{"compound": "hcp cobalt", "space_group": "P63/mmc", "method": "LDA", "DOS within ~0.2 eV of EF [states/eV per atom]": 0.929, "near-EF spin polarization [%]": -48.31, "maximum local spin moment [Bohr magnetons]": 1.563, "lab value": "ordered moment 1.71 μB (powder, for Co)"}
{"compound": "TiMoS4", "space_group": "Cm", "method": "LDA", "DOS within ~0.2 eV of EF [states/eV per atom]": 0.573}
{"compound": "rock-salt silicon carbide", "method": "SCAN", "DOS within ~0.2 eV of EF [states/eV per atom]": 0.109, "E − EZB [meV per atom]": 825.1}
{"compound": "BaSb2", "space_group": "P21/m", "system": "+3% uniaxial strain along [010], other dimensions held", "method": "PBE", "remark": "doubtful", "DOS within ~0.2 eV of EF [states/eV per atom]": 0.173}
{"compound": "rhombohedral Nb2TaC3", "space_group": "R32", "system": "uniaxially strained by +1.5% along [0001]", "method": "PBE", "DOS within ~0.2 eV of EF [states/eV per atom]": 0.811}
{"compound": "rhombohedral Fe2BiTiO6", "space_group": "R3", "system": "-2.4% strain along the [0001] axis, no transverse cell relaxation", "method": "PBEsol", "DOS within ~0.2 eV of EF [states/eV per atom]": 0.759, "maximum local spin moment [Bohr magnetons]": 3.482, "E(ε) − E(0) [meV per atom]": 3.895, "σ (uniaxial, tension positive) [GPa]": -4.269}
{"compound": "LaYAu2Bi4", "space_group": "P4mm", "system": "-2% uniaxial strain along [100]", "method": "PBEsol", "DOS within ~0.2 eV of EF [states/eV per atom]": 0.387, "E(ε) − E(0) [meV per atom]": 1.557, "σ (uniaxial, tension positive) [GPa]": -1.103}
{"compound": "tetragonal Co6TaTi", "space_group": "P4/mmm", "method": "LDA", "DOS within ~0.2 eV of EF [states/eV per atom]": 1.297, "maximum local spin moment [Bohr magnetons]": 0.000}
{"compound": "NiFe3O6", "space_group": "R3", "method": "r2SCAN", "DOS within ~0.2 eV of EF [states/eV per atom]": 0.367, "near-EF spin polarization [%]": 14.32, "maximum local spin moment [Bohr magnetons]": 3.574}
{"compound": "rhombohedral ordered Sn0.125Ge0.625Si0.25", "space_group": "R3m", "method": "GFN1-xTB (tight binding)", "DOS within ~0.2 eV of EF [states/eV per atom]": 0.052}
{"compound": "Ca3In3CdPb", "space_group": "R-3m", "method": "RPBE", "DOS within ~0.2 eV of EF [states/eV per atom]": 0.576}
{"compound": "tetragonal Si2CGe", "space_group": "P-4m2", "system": "under biaxial strain of +1% in the (001) plane", "method": "r2SCAN", "DOS within ~0.2 eV of EF [states/eV per atom]": 0.086, "E(ε) − E(0) [meV per atom]": 2.032, "mean in-plane normal stress in the tension-positive convention [GPa]": 2.290}
{"compound": "PtNiAl3", "space_group": "P3m1", "system": "at 16 GPa", "method": "LDA", "DOS within ~0.2 eV of EF [states/eV per atom]": 0.190}
{"compound": "cubic Al2Sc", "space_group": "Fd-3m", "system": "using the YAl2 cell parameters", "method": "SCAN", "DOS within ~0.2 eV of EF [states/eV per atom]": 0.591}
{"compound": "L12 Rh3Hf", "method": "PBEsol", "DOS within ~0.2 eV of EF [states/eV per atom]": 0.893, "mean Fermi velocity ⟨vF⟩ [10⁵ m/s]": 4.281}
{"compound": "trigonal Sn2C5Si", "space_group": "P3m1", "method": "PBEsol", "DOS within ~0.2 eV of EF [states/eV per atom]": 0.241}
{"compound": "1T-tantalum diselenide", "method": "rev-vdW-DF2", "DOS within ~0.2 eV of EF [states/eV per atom]": 0.484, "mean Fermi velocity ⟨vF⟩ [10⁵ m/s]": 5.668}
{"compound": "Ag2Sn3", "space_group": "P-3m1", "system": "-2% uniaxial strain along [11-20]", "method": "PBE", "DOS within ~0.2 eV of EF [states/eV per atom]": 0.446, "σ (uniaxial, tension positive) [GPa]": -0.506}
{"compound": "GdRu2Ge2", "space_group": "I4/mmm", "system": "+1% biaxial strain in the (001) plane, other dimensions held", "method": "r²SCAN+rVV10", "DOS within ~0.2 eV of EF [states/eV per atom]": 0.488, "near-EF spin polarization [%]": -4.42, "maximum local spin moment [Bohr magnetons]": 6.832}
{"compound": "niobium ditelluride", "system": "2D sheet", "method": "PBE", "DOS within ~0.2 eV of EF [states/eV per atom]": 1.137}
{"compound": "monoclinic W3V2", "space_group": "C2/m", "system": "uniaxially strained by +1.2% along [001]", "method": "PBEsol", "DOS within ~0.2 eV of EF [states/eV per atom]": 0.612, "σ (uniaxial, tension positive) [GPa]": 2.723}
{"compound": "trigonal Co2Ir", "space_group": "P-3m1", "system": "5 GPa", "method": "PBEsol", "remark": "not the ground state", "DOS within ~0.2 eV of EF [states/eV per atom]": 1.314, "mean Fermi velocity ⟨vF⟩ [10⁵ m/s]": 3.201, "near-EF spin polarization [%]": -15.29, "maximum local spin moment [Bohr magnetons]": 1.579}
{"compound": "trigonal RuWN2", "space_group": "P3m1", "system": "10 GPa", "method": "optB88-vdW", "DOS within ~0.2 eV of EF [states/eV per atom]": 0.577}
{"compound": "SrZrCo4Ge4", "space_group": "C2/m", "system": "+1.5% biaxial strain in the (010) plane", "method": "PBE", "DOS within ~0.2 eV of EF [states/eV per atom]": 0.645}